First-principles data

loellingite FeAs$_{2}$ by DFT-PBEsol -> computed band gap 0.3 eV; vs experiment: band gap = 0.22 eV
B2 Ba1 O7 Sc2 (space group R32) by DFT (LDA) -> computed band gap 4.2 eV
Al2 O6 Sr1 Zr1 (space group I$\bar{4}$2m), pressurized to 10 GPa by PBE0@PBE -> computed band gap 5.4 eV
B1 Be2 F2 O3 Rb1 (space group R32), [0001] axis strained uniaxially by -1% by HSE06@PBE -> computed band gap 8.0 eV; vs experiment: unstrained B1 Be2 F2 O3 Rb1 (R32): optical gap = 8.18 eV (UV absorption edge)
Ga5 In3 Se7 Te1 (space group Cm), (100) in-plane biaxial strain of +0.8% by PBE+D3 -> computed band gap 0.3 eV
CaMn2SbBi (space group P3m1), -0.8% uniaxial strain along [11-20] by DFT-PBEsol -> computed band gap 0.0 eV
C7 Ge1 Si8 (space group P3m1), pressurized to 4 GPa by DFT-PBE -> computed band gap 0.0 eV
K5CuS3 (space group P-62m), on the lattice of K5NaS3 by B3LYP -> computed band gap 2.0 eV
InGa3TeSe3 (space group P3m1), +1.5% biaxial strain in the (0001) plane by GW (G0W0 from PBE) -> computed band gap 0.5 eV
B2 Hf1 V1 (space group Pmn2$_{1}$), constrained to the HfTiB$_{2}$ lattice by DFT-PBEsol -> computed band gap 0.0 eV
rutile GeO2 (space group P42/mnm) by GW (G0W0 from PBE) -> computed band gap 4.2 eV; vs experiment: band gap = 4.68 eV (rutile)
Al3 B1 N4 (space group P$\bar{4}$3m), ε$_{biax}$ = +3.6% in the (001) plane, all other strains zero by HSE06@PBE -> computed band gap 4.4 eV
1T-PdSe$_{2}$ by TPSS -> computed band gap 0.0 eV; vs experiment: PdSe2 (orthorhombic, Pbca): band gap = 0.4 eV (polycrystal, thermal gap, p-type)
Cs2 Pd2 Pt1 S4 (space group Fmmm) by DFT-r2SCAN -> computed band gap 1.5 eV
LiZnP (space group F-43m), +2% biaxial strain in the (001) plane by DFT-PBE -> computed band gap 1.2 eV; vs experiment: unstrained LiZnP (F-43m): band gap = 2.12 eV (95 K)
Ge3 Hf1 O8 (space group Immm), [010] axis strained uniaxially by +1.5% by HSE06@PBE -> computed band gap 3.3 eV
Ge7 Si3 (space group R3m), (11$\bar{2}$0) in-plane biaxial strain of +0.5% by GFN1-xTB (tight binding) -> computed band gap 0.2 eV
GeSiO4 (space group P21), +3% uniaxial strain along [100] by PBE+D3 -> computed band gap 4.0 eV
C2 Si1 Zr1 (space group P6$_{3}$mc), (0001) in-plane biaxial strain of +1% by GW (G0W0 from PBEsol) -> computed band gap 1.2 eV
Mo1 N2 W1 (space group Imm2), [100] axis strained uniaxially by -0.5% by DFT-r2SCAN -> computed band gap 0.0 eV
Cr2 Hf1 W2 Zr1 (space group Imm2), [010] axis strained uniaxially by -0.8% by DFT-PBEsol -> computed band gap 0.0 eV
TaZn2 (space group Fd-3m), on the lattice of MgZn2 by WC -> computed band gap 0.0 eV
antifluorite Be$_{2}$C, [111] axis strained uniaxially by -0.75% by GW (G0W0 from PBEsol) -> computed band gap 1.9 eV
BiFeO3 (space group P4mm), at 3 GPa by DFT (LDA) (remark: doubtful: the gap is so narrow that the bands may be crossed or inverted) -> computed band gap 0.1 eV